First-principles data

ScY2GaN4 (space group Cmmm)
functional: B1WC
calculated lowest direct bandgap: 1.628 eV

keatite (silicon(IV) oxide) (space group P4₃2₁2), -1.5% [001] uniaxial strain
functional: PBEsol
volume per atom: 14.2 A^3/atom
measured: unstrained SiO2 (P43212): volume = 13.22 Å³/atom (293 K, diffraction)

Bi₄Ag₂Ba₃ (space group C2/m), at the lattice parameters of Ba₃Ag₂Sb₄
functional: PBEsol
remark: doubtful: a control may not isolate what it is meant to, or may not be quite as described
average distance from each atom to its closest neighbor: 3.056 angstrom
average nearest-neighbor distance at the 3-coordinate Bi site: 3.012 angstrom

GaCo₃ (space group Cmcm)
functional: PBEsol
density of states within about 0.2 eV of the Fermi energy: 1.064 states/eV per atom
spin polarisation in the vicinity of the Fermi level: -56.40 %
G_VRH: 74.10 GPa
isotropic Young's modulus in the Voigt–Reuss–Hill (VRH) scheme: 199.0 GPa
maximum local spin moment: 1.577 μB
Voigt-Reuss-Hill Poisson ratio ν_VRH: 0.343

Ga6NP4As (space group P3m1)
functional: BEEF-vdW
compression modulus: 76 GPa

Ru2Co3Si10 (space group R-3m), at 5 GPa
functional: r2SCAN
lattice constant a: 3.720 angstrom
c: 49.16 angstrom
D_calc: 5.579 g/cm^3
average distance from each atom to its closest neighbor: 2.273 angstrom
shortest center-to-vertex distance in the Co coordination polyhedron: 2.221 angstrom
first-shell Co bond distance (max.): 2.306 angstrom

AlB2-type manganese diboride (space group P6/mmm), shear strain of +3.38% between the [11̄00] and [0001] directions
functional: LDA
magnetization M: 0.00 Bohr magnetons per atom
measured: unstrained MnB2 (AlB2 type, P6/mmm): saturation moment per atom = 0.0833 μB (bulk magnetic measurements)

SnSr₂O₂S₂ (space group C2/m)
functional: PBEsol+D3
ΔH_f: -2.15 eV/atom